Calculated properties

[DFT (r2SCAN)] delafossite copper aluminum oxide (space group R3̄m): high-frequency dielectric constant ε_∞ (r2SCAN) = 5.25; vs measured: electronic permittivity 5.1 (single crystal, in the basal plane, fit to refractive-index dispersion from interference fringes)
[hybrid DFT (HSE06)] YCu₂O₄ (space group C2/c): formation energy per atom = -1.73 eV per atom